## face-centered cubic cobalt metal, under biaxial strain of +1% in the (110) plane
MEAM (force field) results
V/N: 11.2 Å3/atom
experiment: unstrained Co (Fm-3m): volume = 11.13 Å³/atom (291 K, diffraction)

## CsLi3S2 (P-3m1)
DFT-r2SCAN results
conduction-band effective mass: 0.44 m_0

## Al2GaN3 (Cm), ordered, space group Cm, 50% unlike pairs
PBEsol+D3 results
calculated Eg (direct): 3.407 eV
experiment: Al2GaN3 (alloy, P63mc): band gap = 4.87 eV (film, optical transmittance and reflectance)

## NaGeN (P63mc), on the lattice of AgGeN
DFT-PBE results
mean NN distance: 2.165 Å
average nearest-neighbor distance at the 13-coordinate Na site: 2.979 Å

## 4H-germanium (P63/mmc), under biaxial strain of -4.5% in the (0001) plane
DFT-PBE results
remark: without LO-TO splitting
highest Γ-point phonon frequency: 302 cm^-1
experiment: unstrained Ge (diamond, Fd-3m): highest zone-centre phonon = 300.6 cm⁻¹ (Raman)

## Mo6AgS8 (R-3)
LDA (VWN) results
remark: doubtful
DOS near EF (about ±0.4 eV): 0.533 states/eV per atom

## O6PbSrTi2 (Amm2)
DFT-r2SCAN results
heat of formation: -3.00 eV/atom

## Ni2AlGe (Fm-3m)
DFT-PBE results
remark: without LO-TO splitting
highest Γ-point phonon frequency: 279 cm^-1

## BiSbSe3, isolated sheet, +1.2% in-plane biaxial strain
DFT-PBEsol results
energy relative to the unstrained structure: 2.168 meV/atom
average in-plane stress σ2D (+ tensile, − compressive): 1.029 N/m

## HfSn3Se8 (Cmmm)
MACE-MPA-0 (machine-learned potential) results
remark: without LO-TO splitting
highest Γ-point phonon frequency: 168 cm^-1

## lithium hexafluorobismuthate (R-3)
DFT-PBE results
remark: doubtful
harmonic average of the effective mass of holes over crystal directions: 6.886 m_0

## titanium monosilicide (Cmmm)
DFT-PBE results
remark: without LO-TO splitting
highest Γ-point phonon frequency: 353 cm^-1

## CdCuO4Pb2 (P4/mmm), 3 GPa
DFT (LDA) results
V/N: 15.1 Å3/atom

## Mo2TaW (P2/m), biaxially strained by +2% in the (001) plane, cell otherwise fixed
DFT-r2SCAN results
DOS near EF (about ±0.2 eV): 0.395 states/eV per atom
average vF: 7.268 10⁵ m/s
energy relative to the unstrained structure: 23.25 meV/atom
avg. in-plane stress (+ = tension): 11.02 GPa

## CdHg2SeTe2 (P3m1), shear strain of +5.4% between the [1-100] and [11-20] directions
PET-OMAD-S+D3(BJ) (machine-learned potential) results
remark: without LO-TO splitting
highest Γ-point phonon frequency: 168 cm^-1

## AZTS (I-42m), under biaxial strain of +0.75% in the (110) plane
DFT-PBE results
calculated Eg (direct): 0.210 eV